Cd3Al5 (space group P2/m) by DFT-r2SCAN => volume 18.8 Å³/atom
Ti5Sn3 (space group P63/mcm) by DFT-PBEsol => volume 18.5 Å³/atom; vs observed: volume 19.13 Å³/atom (diffraction)
Hf2 S3 Se3 Ti1 (space group Cm, #8), (001) biaxial strain, ε = +1.5% by rev-vdW-DF2 => volume 22.9 Å³/atom
Nb1 O6 Pb2 Sn1 (space group P4/mmm, #123) by DFT-PBEsol => volume 13.5 Å³/atom